Computed values

rock-salt ZrN (space group Fm-3m), at 5 GPa; PBE; theoretical band gap: 0.00 eV [lab value: ZrN (Fm-3m) at ambient pressure: band gap = 0 eV (a metal, no gap)]
B3 ZnO, -2.4% [110] uniaxial strain; HSE06@PBE; theoretical band gap: 2.42 eV [lab value: unstrained ZnO (zinc blende, F-43m): band gap = 3.27 eV]
ferroelectric LiNbO$_3$ (space group R3c, No. 161); HSE06@PBE; theoretical band gap: 5.45 eV [lab value: optical gap = 3.78 eV (single crystal, indirect, non-reduced crystal, optical absorption)]
CaMg2As2 (space group P-3m1), +1.5% biaxial strain in the (0001) plane; HSE06@PBE; theoretical band gap: 1.80 eV
rhombohedral Sb (space group R-3m), +2% biaxial strain in the (10-10) plane; r²SCAN; theoretical band gap: 0.00 eV [lab value: unstrained Sb (amorphous): band gap = 0.1 eV]
NiAs-type PdTe, -3.6% [0001] uniaxial strain; optB88-vdW; theoretical band gap: 0.00 eV [lab value: unstrained PdTe (P63/mmc): band gap = 0 eV (a metal, no gap)]
PbSb2O6 (space group P-31m); HSE03; theoretical band gap: 2.91 eV [lab value: band gap = 3.54 eV (powder, UV-vis diffuse reflectance)]
hexagonal WMoN$_2$ (space group P$\bar{6}$m2, No. 187); WC; theoretical band gap: 0.00 eV
rhombohedral PdZnF$_6$ (space group R$\bar{3}$, No. 148); mBJ; theoretical band gap: 3.18 eV
rock-salt PbTe (space group Fm-3m); rev-vdW-DF2; theoretical band gap: 0.76 eV [lab value: band gap = 0.31 eV (direct)]
carobbiite (KF); HSE06@PBE; theoretical band gap: 8.41 eV [lab value: band gap = 10.9 eV (rocksalt, 80 K, direct, Γ15(3/2)-Γ1 interband threshold, optical absorption)]
δ-TiH$_2$ (space group Fm$\bar{3}$m, No. 225), under 4 GPa pressure; PBE; theoretical band gap: 0.00 eV [lab value: TiH2 (Fm-3m) at ambient pressure: band gap = 0 eV (metallic, no gap)]
NaCl-type SrTe; GW (G0W0@PBE); theoretical band gap: 2.84 eV [lab value: smallest direct gap = 3.6 eV (optical spectroscopy)]
2H-SiC; GW (G0W0@PBE); theoretical band gap: 3.13 eV [lab value: band gap = 3.33 eV (2H, indirect, exciton gap)]
antifluorite Li$_2$S, biaxially strained by -2.4% in the (111) plane; HSE06@PBE; theoretical band gap: 4.24 eV
tetragonal W$_3$Ti$_2$ (space group I4/mmm, No. 139), using the W$_3$Mo$_2$ cell parameters; PBEsol; theoretical band gap: 0.00 eV
face-centered cubic Ti, biaxially strained by +0.8% in the (111) plane; optB86b-vdW; theoretical band gap: 0.00 eV [lab value: unstrained Ti (P63/mmc): band gap = 0 eV (a metal, no gap)]
rock-salt ScSb, biaxially strained by +1% in the (110) plane; PBEsol; theoretical band gap: 0.00 eV
tetragonal W$_2$N (space group I4$_1$/amd, No. 141); revPBE; theoretical band gap: 0.00 eV
cubic Mg$_4$Ag$_3$AuSb$_4$ (space group P$\bar{4}$3m, No. 215); LAK; theoretical band gap: 0.00 eV
rock-salt SrS (space group Fm$\bar{3}$m, No. 225); LDA (VWN); theoretical band gap: 2.23 eV [lab value: band gap = 4.32 eV (an indirect gap, at an unstated temperature)]
zinc-blende BeTe, under 2 GPa pressure; HSE06; theoretical band gap: 2.53 eV [lab value: BeTe (F-43m) at ambient pressure: band gap = 2.8 eV (indirect)]
trigonal LaYO$_3$ (space group P3m1, No. 156), under 1.5 GPa pressure; PBE; theoretical band gap: 4.01 eV
cubic BaSr$_3$Te$_4$ (space group Pm$\bar{3}$m, No. 221); GLLB-SC; theoretical band gap: 3.21 eV